formula; space group; system; measured; theory; remark; calculated smallest direct gap [eV]
SrCaHf2O6; P4/mmm; -; -; HSE06@PBE; -; 5.590
HfZr2TiO8; C222; -3% biaxial strain in the (001) plane, other dimensions held; -; GW (G0W0@PBE); -; 4.911
Hf4ZrSe10; P-3m1; +2.4% biaxial strain in the (0001) plane, other dimensions held; -; HSE06@PBE; -; 1.942
In4TeSeS2; Pm; -1.5% biaxial strain in the (001) plane; -; PBEsol; -; 1.165
Mg3Bi2 (magnesium bismuthide); P-3m1; on the lattice of Mg3Sb2; -; HSE06; -; 0.593
CsNaTa2O6; P4/mmm; -; -; HSE06@PBE; -; 4.003
Li2SrNb2O7; Cmcm; +1.5% biaxial strain in the (001) plane, other dimensions held; -; HSE06@PBE; -; 3.669
Bi2SeTe2; -; nanosheet, +2% uniaxial strain in its plane, at right angles to a shortest lattice vector; -; PBEsol; -; 1.058
GeBi3SbSe7; P3m1; -; -; rev-vdW-DF2; -; 0.301
Sn4S5Se3; R3m; -1.6% biaxial strain in the (0001) plane; unstrained SnS1.25Se0.75 (alloy, P-3m1): optical gap 1.71 eV (300 K, piezoreflectance); PBE; -; 0.442
B20 iron monosilicide; -; -; smallest direct gap 0.08 eV (single crystal, 4.2 K, infrared reflectivity and THz spectroscopy); PBEsol0; -; 2.212
tetragonal zirconium oxysulfide; -; +3% uniaxial strain along [110], other dimensions held; -; GW (G0W0@PBE); -; 1.668
h-MgO; P63/mmc; -; MgO (rock-salt, Fm-3m): band gap 7.8 eV (approximate); PBEsol; -; 3.289
MgZn3O4; P-4m2; -; Mg0.25Zn0.75O (alloy, wurtzite, P63mc): band gap 3.8 eV (film, 300 K, optical absorption); PBE0+D3(BJ); -; 3.650
Mg4SeTe3; P-4m2; -; -; HSE03; -; 2.833
YNbO4 (yttrium niobate); I-4m2; +2% uniaxial strain along [110]; unstrained YNbO4 (C2/c): optical gap 4.4 eV (luminescence excitation spectrum); PBEsol; -; 2.283
MgGeNP; P3m1; -1% uniaxial strain along [11-20]; -; HSE06@PBE; -; 2.670
Mg4CdO5; I4/mmm; on the lattice of Mg4ZnO5; -; PBEsol+U; -; 3.466
CaSnPbCl6; P312; -1.2% biaxial strain in the (0001) plane; -; HSE06@PBE; -; 3.818
ZrSnS3Se; P3m1; -; -; GW (G0W0@PBE); -; 1.979
8H-silicon carbide; P6_3mc; +2% biaxial strain in the (0001) plane, other dimensions held; unstrained SiC (3C, F-43m): smallest direct gap 5.8 eV (X5v-X1c critical point transition, assigned with band calculation, reflectivity); HSE06@PBE; -; 3.872
GeO; Pmn21; -; -; GW (G0W0@LDA); -; 2.848
Cd2HgSTe2; Imm2; -; -; PBEsol; doubtful: the gap is so narrow that the bands may be crossed or inverted; 0.046
InS (indium monosulfide); -; nanosheet, on the lattice of InSe; -; PBE0@PBE; -; 2.772
Ruddlesden–Popper Sr3Ti2O7; I4/mmm; -; -; HSE06; -; 3.621
SnSi5C6; P3m1; +0.75% biaxial strain in the (10-10) plane; -; r2SCAN; -; 2.815
kesterite-type copper zinc silicon selenide; -; -; Cu2ZnSiSe4 (wurtz-stannite, Pmn21): smallest direct gap 2.35 eV (300 K); HSE06; -; 1.929
Ge3Si; R3m; +1.2% shear strain between [0001] and [11-20]; -; B3LYP; -; 1.392
zinc-blende SiGe; -; -; -; LDA; -; 1.677
rhombohedral potassium niobate; -; +2% uniaxial strain along [11-20]; -; RPBE; -; 2.998
InAlP2; R3m; -1% biaxial strain in the (0001) plane; Al0.5In0.5P (alloy, F-43m): smallest direct gap 2.69 eV (film, 5 K); HSE03; -; 1.826
NaHTi2O5; Cm; -; -; PBE+D3(BJ); -; 0.313